Simulation summary

We ran DFT-HSE06 on TaIr2B4 (Immm) (remark: without LO-TO splitting) and found that its highest optical phonon frequency at Γ is 774 cm⁻¹. We ran PET-OMat-S (machine-learned potential) on MgYCo4 (F-43m) and found that its ΔH_f is -0.14 eV per atom. We ran mBEEF on Hf4Nb4ZnIn (Cmmm) and found that its density of electronic states g(E) within roughly 0.2 eV on either side of the Fermi level is 0.964 states/eV per atom. When Ca2SrCl6 (P-62m) is calculated with MACE-MPA-0+D3(BJ) (machine-learned potential) (remark: without LO-TO splitting), the highest optical phonon frequency at Γ is 246 cm⁻¹. We ran DFT-PBEsol on BaSn2Te3 (C2/c) (remark: doubtful) and found that its mean high-frequency relative permittivity is 12.73 and its n_avg (long-wavelength limit, mean over directions) is 3.567. We ran SCAN on LaNi2P2 (I4/mmm) (remark: doubtful: it includes the strain energy of another functional's geometry) and found that its ΔH_f is -1.05 eV per atom. We ran DFT-HSE06 on La6BiPSe4 (C2/m) and found that its density of electronic states g(E) within roughly 0.4 eV on either side of the Fermi level is 0.376 states/eV per atom. When WCo (Pmma) (+1.5% biaxial strain in the (001) plane) is calculated with DFT-PBEsol, the calculated energy gap is 0.00 eV. We ran PBEsol+U on LiY2O3H (Immm) and found that its hole effective mass (harmonic mean over directions) is 0.756 m0. When BaTi2O5 (C2) is calculated with DFT-HSE06, the calculated energy gap is 3.79 eV. In experiments on BaTi2O5 (C2), the optical gap is 3.4 eV (roughly, at an unstated temperature, from the optical absorption edge, on a single crystal). We ran PET-OMAD-S (machine-learned potential) on Al3PAsSb (Cm) and found that its Θ_D (elastic) is 361.3 K. We ran PET-OMat-S+D3(BJ) (machine-learned potential) on Sb2S2Se (R-3m) (remark: without LO-TO splitting) and found that its highest optical phonon frequency at Γ is 278 cm⁻¹.